Calculated properties

According to rSCAN, Heusler SnMnNi2 (Fm-3m, No. 225) has a calculated band gap of 0.00 eV.
At the rev-vdW-DF2 level, Cd2PI (P3m1) (-2.4% biaxial strain in the (0001) plane) shows a calculated band gap of 0.00 eV.
Measurements on unstrained RbBr (Fm-3m) find a band gap of 7.5 eV (at an uncertain temperature). According to GW (G₀W₀@PBE), B2 rubidium bromide (in the unit cell of CsBr) has a calculated band gap of 6.24 eV.
According to r2SCAN meta-GGA, monoclinic Pt3IrSi4 (Pm, No. 6) has a calculated band gap of 0.00 eV.
According to GW (G₀W₀@PBE), hexagonal MoWTe4 (P-6m2, No. 187) (at p = 4.5 GPa) has a calculated band gap of 0.77 eV.
At the HSE06 hybrid DFT level, a freestanding sheet of MoV2O8 shows a calculated band gap of 2.52 eV.
At the AM05 level, tetragonal CSi3 (P-4m2, No. 115) shows a calculated band gap of 0.00 eV.
At the optB86b-vdW level, monoclinic ZnCd2Cl6 (C2/m, No. 12) (biaxial ε∥ = +1.6%, (010) plane) shows a calculated band gap of 3.48 eV.
According to DFT-LDA, rhombohedral FeMgO3 (R-3, No. 148) (+1% [0001] uniaxial strain) has a calculated band gap of 0.00 eV.
According to HSE06 hybrid DFT, tetragonal BaHI (barium hydride iodide) (P4/nmm, No. 129) (+3.38% shear, axes [100] and [001]) has a calculated band gap of 3.81 eV.
At the SCAN level, trigonal Cu2Ir (P-3m1, No. 164) shows a calculated band gap of 0.00 eV.
Experimentally, unstrained CdTe (β, F-43m) has a band gap of 1.44 eV (300 K). At the HSE06 hybrid DFT level, cubic cadmium(II) telluride (+0.8% [001] uniaxial strain) shows a calculated band gap of 1.44 eV.